Computed values

Y4GePTe2 (Cmmm) | PET-MAD-S 1.6 (machine-learned potential) | ΔHf: -1.48 eV/atom
Pb3SnTe4 (C2/m) | SevenNet-0 (machine-learned potential) | ΔHf: -0.41 eV/atom
Pd2Pt2SiGe (P3m1), 2 + 2 superlattice | r²SCAN | ΔHf: -0.59 eV/atom
ZrTiTe2 (P-6m2), superlattice with a 1 + 1 repeat | WC | ΔHf: -0.86 eV/atom
SrSbO2Br (P21/m) | MACE-MPA-0 (machine-learned potential) | ΔHf: -2.15 eV/atom
Sr2MgGa7 (P-4m2) | r²SCAN | ΔHf: -0.47 eV/atom
PdB (Pnma) | r²SCAN (remark: doubtful: it relaxed to a cell whose proportions differ from the given one's by over 8%) | ΔHf: -0.01 eV/atom
Mg2Ag2AsP (P4mm), 1 + 1 superlattice | PET-OMAD-S (machine-learned potential) | ΔHf: -0.31 eV/atom
ZrSnS2TeSe (Pm), superlattice with a 1 + 1 repeat | rVV10 | ΔHf: -0.83 eV/atom
LaRhBN (P4/nmm) | PBEsol | ΔHf: -1.17 eV/atom
Co2NiAl (Fm-3m) | SevenNet-0 (machine-learned potential) | ΔHf: -0.25 eV/atom
Ag2AlGaS4 (P3m1), 1 + 1 superlattice | PET-OMat-S (machine-learned potential) | ΔHf: -0.53 eV/atom
Cr2Mn3Al (P4/mmm) | RPA@r2SCAN | ΔHf: -0.12 eV/atom
Cu2GeS3 (Imm2) | r²SCAN | ΔHf: -0.42 eV/atom; vs observed: Cu2GeS3 (Cc): formation enthalpy -213.7 kJ/mol (298 K, EMF with Cu4RbCl3I2 solid electrolyte)
RbInAsH (P63mc) | optB88-vdW (remark: doubtful: it includes the strain energy of another functional's geometry) | ΔHf: -0.44 eV/atom
WMoP2Br2 (P3m1) | SevenNet-0+D3(BJ) (machine-learned potential) (remark: doubtful: it relaxed to a cell whose proportions differ from the given one's by over 8%) | ΔHf: -0.48 eV/atom
RuWO4 (Cmmm), superlattice with a 1 + 1 repeat | PBEsol | ΔHf: -1.62 eV/atom
Ta3Ti3WIr5 (Cmmm), 2 + 2 superlattice | PBEsol+SOC (remark: doubtful: it includes the strain energy of another functional's geometry) | ΔHf: -0.58 eV/atom
ZrIr2Sn (Cmcm) | PET-OMAD-S (machine-learned potential) | ΔHf: -0.57 eV/atom
chalcopyrite copper indium diselenide | MS-B86bl (remark: doubtful: it includes the strain energy of another functional's geometry) | ΔHf: -0.37 eV/atom; vs observed: formation enthalpy -200 kJ/mol
Sc4Au2TlCd (P4/mmm), superlattice with a 1 + 1 repeat | SevenNet-l3i5 (machine-learned potential) | ΔHf: -0.55 eV/atom
ScNiZn (Imma) | r²SCAN | ΔHf: -0.43 eV/atom
Sc2SeSF2 (P4mm), superlattice with a 1 + 1 repeat | r²SCAN | ΔHf: -2.93 eV/atom
MoPt2-type VPt2 | HSE06 | ΔHf: -0.65 eV/atom; vs observed: formation enthalpy -111.6 kJ/mol, or -0.3856 eV/atom (direct synthesis calorimetry at 1473 K)